r²SCANh run on VBe16Ge15As32 in P-4, No. 81 (remark: the magnetic order is undecided) finished: largest site-resolved magnetic moment = 1.23 μ_B, J_s = 0.01 T
r²SCAN+rVV10 run on MgGa2GeN4 in I-42m finished: formation energy per atom = -0.73 eV atom⁻¹
r2SCAN meta-GGA run on ZrRhGe in Pnma, No. 62 finished: shear modulus = 87 GPa, modulus of elasticity = 223 GPa
r2SCAN meta-GGA run on CaZnSiO4·H2O in Cc finished: mean atomic volume = 10.7 Å³ per atom; vs experimental value: volume = 10.78 Å³/atom (diffraction)
r²SCAN, for its lowest face run on ZrTaN in P4/nmm, No. 129 finished: surface energy = 1.77 J m-2, WF = 2.88 eV
r2SCAN meta-GGA run on La3Al in Pm-3m finished: mean atomic volume = 31.0 Å³ per atom
r2SCAN meta-GGA run on CeCu6Si2(112) slab in P4/mmm, No. 123 finished: E_ads of H2O (r2SCAN) = -0.87 eV, E_ads of NH3 (r2SCAN) = -1.02 eV, r²SCAN relative adsorption energy ΔΔE_ads(H2O − NH3) = 0.146 eV
r2SCAN meta-GGA run on Sr3CuZn3 in Imm2, No. 44 finished: calculated band gap E_g = 0.00 eV
r2SCAN meta-GGA run on TaNb2Ru3 in Pmma, No. 51 finished: density ρ = 11.74 g/cm^3, energy relative to competing phases = 5 meV atom⁻¹, cohesive energy E_c = 6.97 eV atom⁻¹, electronic density of states at the Fermi level N(E_F) = 0.34 per eV per atom
r²SCAN+rVV10 run on CuGa5Se8 in P-42m, No. 111 finished: ionisation energy of a hydrogen-like donor = 17.8 meV, donor Bohr radius = 37.2 angstrom, effective static dielectric constant seen by a point charge = 10.9
HSE06 hybrid DFT run on Sr15CaSn16O48 in I-42m, No. 121 finished: mean atomic volume = 13.2 Å³ per atom
r2SCAN meta-GGA run on PrPdSn(101) slab in Pnma, No. 62 finished: work function = 2.98 eV
r2SCAN meta-GGA run on Er3Zn7Ga4 in C2/m, No. 12 finished: mean formation energy of a set of vacancies = 1.03 eV
r2SCAN meta-GGA run on Mg2RhIn5 in P4/mmm (remark: the magnetic order is undecided) finished: net magnetization = 0.03 μB/atom
r²SCAN+U run on ferberite (ferrous tungstate) finished: mean atomic volume = 11.3 Å³ per atom; vs experimental value: volume = 11.31 Å³/atom (diffraction)
r²SCAN+rVV10 run on TbMgGa(20-21) slab in P-62m, No. 189 finished: specific surface energy = 1.42 J m-2
r2SCAN meta-GGA run on Tc2FeGe5 in P-4n2 finished: formation energy per atom = -0.07 eV atom⁻¹
DFT (PBEsol) run on epsilon-Ag3Sn(001) slab finished: work function = 4.40 eV
DFT (PBEsol) run on Sr2La2O5 in Cmcm finished: density ρ = 5.76 g/cm^3, energy relative to competing phases = 57 meV atom⁻¹
r2SCAN meta-GGA run on Cu7Si2 in P-3m1, No. 164 finished: density ρ = 7.93 g/cm^3, energy relative to competing phases = 57 meV atom⁻¹, cohesive energy E_c = 4.09 eV atom⁻¹, electronic density of states at the Fermi level N(E_F) = 0.24 per eV per atom
r²SCANh run on Zn8Ge4Si4SbP15 in P1 finished: calculated band gap with SOC = 1.71 eV, density ρ = 3.96 g/cm^3, energy relative to competing phases = 23 meV atom⁻¹
r²SCANh run on Mg2InSbN4 in Pmn21, No. 31 finished: net magnetization = 0.00 μB/atom
HSE06 hybrid DFT run on Ba7Bi4O in C2/m finished: calculated min. direct gap = 1.38 eV
BEEF-vdW run on ZrGa2 in I41/amd, No. 141 finished: calculated band gap E_g = 0.00 eV
HSE06 hybrid DFT run on copper zinc tin sulphide in I-4, No. 82 finished: calculated min. direct gap = 1.31 eV, calculated band gap with SOC = 1.31 eV
HSE06 hybrid DFT run on Pb4Sb2Te7 in R-3m finished: calculated min. direct gap = 0.73 eV
r2SCAN meta-GGA run on Na3Ba7Pt2 in Cmmm finished: shear modulus = 8 GPa, modulus of elasticity = 21 GPa
HSE06+D3 run on Bi4SnS7 in P-3m1, No. 164 finished: calculated band gap E_g = 0.95 eV
r2SCAN meta-GGA run on Rh2Cu in P-3m1, No. 164 finished: mean atomic volume = 13.1 Å³ per atom
r²SCAN, against HSE06's band edges run on Ag2CdGeS4 in Pna21, B on Ge's site finished: donor level below the CBM = 1.55 eV, acceptor charge transition level referenced to the VBM = 0.45 eV, ionization energy of the deepest defect level, measured from the nearer band edge = 0.45 eV
r²SCANh run on MgCdTe2 in P-4m2, No. 115 finished: calculated min. direct gap = 2.50 eV, density ρ = 4.72 g/cm^3, energy relative to competing phases = 2 meV atom⁻¹
DFT (PBEsol) run on Ti2GeSi3 in C2221, No. 20 finished: density ρ = 4.92 g/cm^3, energy relative to competing phases = 15 meV atom⁻¹, electronic density of states at the Fermi level N(E_F) = 0.38 per eV per atom